First-principles data

formula  space group  functional  remark  mean atomic volume [Å3/atom]  experimental value
alpha-quartz GeO2  P3121  PBEsol+D3  -  12.9  volume = 13.53 Å³/atom (diffraction)
TiBiFe2O6  R3, No. 146  DFT-PBEsol  not the ground state  11.5  -
Pb2Ge2TeSe3  Cm, No. 8  DFT (LDA)  -  26.5  -
InAl2N3  P3m1, No. 156  PET-MAD-S 1.6 (machine-learned potential)  -  12.1  -
InGa2AlP3N  Pm, No. 6  DFT-PBEsol  -  18.7  -
brizziite (sodium antimonate)  -  PET-MAD-S 1.6 (machine-learned potential)  -  13.0  volume = 12.92 Å³/atom (diffraction)
rock-salt SrSe  Fm-3m  MS2  -  30.7  volume = 30.23 Å³/atom (diffraction)
CaF2-type cobalt disilicide  -  DFT-PBE  -  12.8  volume = 12.87 Å³/atom (diffraction)
CaB2C2  I4/mcm, No. 140  DFT-PBEsol  -  10.5  -
GaAlO3  R3c, No. 161  DFT (LDA)  -  8.9  -
Hf2NbCN2  I4mm, No. 107  PET-OMAD-S (machine-learned potential)  -  11.4  -
GeSi2O6  C2  DFT-PBE  -  13.6  -
CaPd2Ge2  I4/mmm, No. 139  PET-OMAD-S (machine-learned potential)  -  18.4  -
Sn4AsS2Cl  Pm, No. 6  DFT (LDA)  -  24.0  -
PdNiSi  P-62m, No. 189  MACE-MPA-0 (machine-learned potential)  -  12.7  -
Mo3InSe3  P63/m  DFT-PBEsol  -  21.2  -